Simulation summary

TiAl [P-6m2], -1% biaxial strain in the (0001) plane / PBEsol / volume: 16 Å³ per atom
cubic Nb<sub>3</sub>Sn [Pm-3m, cubic] / PBEsol / volume: 18 Å³ per atom; vs measured: Nb3Sn (Pm-3n): volume 18.33 Å³/atom (diffraction)
hexagonal WZrS<sub>4</sub> [P-6m2, hexagonal], under biaxial strain of +3% in the (0001) plane / PBE+D3(BJ) (remark: doubtful: the k-mesh, or the interpolation on it, may be too coarse) / density of states within about 0.2 eV of the Fermi level: 0.199 states/eV per atom
FeOCl-type TiNBr, -4.5% uniaxial deformation along [001] / vdW-DF-C09 (remark: without LO-TO splitting) / highest zone-center phonon: 647 cm⁻¹
BaSrTi2O6 [Pmm2], at 3 GPa / PET-OMAD-S+D3(BJ) (machine-learned potential) / volume: 12 Å³ per atom
tetragonal CoAgCuAl [I-4m2, tetragonal], under biaxial strain of -2% in the (001) plane / PBEsol / magnetic moment: 0.0 μB per atom
ZnGeN2 [R3m] / PBE (remark: without LO-TO splitting) / highest zone-center phonon: 724 cm⁻¹; vs measured: ZnGeN2 (Pna21): highest zone-centre phonon 785.9 cm⁻¹ (single crystal, polarized micro-Raman)
monoclinic PbGeO<sub>2</sub> [Cm, monoclinic], pressure: 0.5 GPa / rev-vdW-DF2 / computed band gap: 1.5 eV
orthorhombic ordered TiGe<sub>0.5</sub>Si<sub>1.5</sub> [C222, orthorhombic], +1.5% uniaxial deformation along [001] / PET-OMAD-S (machine-learned potential) / volume: 14 Å³ per atom
V3B4 [Immm], +1% biaxial strain in the (010) plane / LDA / density of states within about 0.2 eV of the Fermi level: 0.417 states/eV per atom
orthorhombic ordered In<sub>0.75</sub>Ga<sub>0.25</sub>P [Pmm2, orthorhombic] / PBEsol / transverse speed of sound in a polycrystal: 2.786 km/s / elastic Debye temperature: 320.5 K
TlSe-type InTlTe2 [I4/mcm] / PBE0 / computed smallest direct gap: 1.443 eV